Simulation summary

formula & space group & system & theory & remark & result & lab value \\
\hline
tetragonal Rb₂KScF₆ & - & - & DFT-HSE06 & - & calculated smallest direct gap 8.838 eV & - \\
Zn8S7Se & P3m1 & - & DFT (LDA) & - & volume 19 Å³ per atom & - \\
copper(I) oxide & No. 224 & -3% uniaxial strain along [111] & DFT-PBEsol & - & calculated band gap 0.5 eV & unstrained Cu2O (cuprite, Pn-3m): band gap 2.1 eV \\
LaSc₂In₂N₅ & No. 160 & on the lattice of YSc2In2N5 & DFT-PBE & - & mean distance to the nearest neighbour 2.300 Å; mean distance from the La site to its 6 nearest neighbours 2.484 Å & - \\
Cs₂RbI₃ & No. 139 & -1.5% uniaxial strain along [001] & MACE-MPA-0+D3(BJ) (machine-learned potential) & without LO-TO splitting & top optical phonon 84 cm⁻¹ & - \\
ZrMoN₂ & No. 164 & - & DFT-PBE & - & density of states within about 0.2 eV of the Fermi level 0.336 states/eV per atom; mean Fermi velocity 3.498 10⁵ m/s & - \\
TaPtS4 & P2/m & - & DFT-PBE & - & density of states within about 0.2 eV of the Fermi level 0.553 states/eV per atom & - \\
wurtzite InAs & P63mc & - & revPBE & - & volume 30 Å³ per atom & InAs (F-43m): volume 27.79 Å³/atom (diffraction) \\